[PET-OMAD-S+D3(BJ) (machine-learned potential)] monoclinic La2GeI2 (C2/m): volume = 33.7 Å³ per atom [experiment: La2GeI2 (P-3m1): volume = 37.29 Å³/atom (diffraction)]
[MEAM (force field)] cubic Si3C5 (P-43m): volume = 8.5 Å³ per atom
[r²SCAN] TiTaAlC (P63mc): volume = 14.0 Å³ per atom
[r²SCAN] tetragonal TiZrSi2O8 (I-4): volume = 9.4 Å³ per atom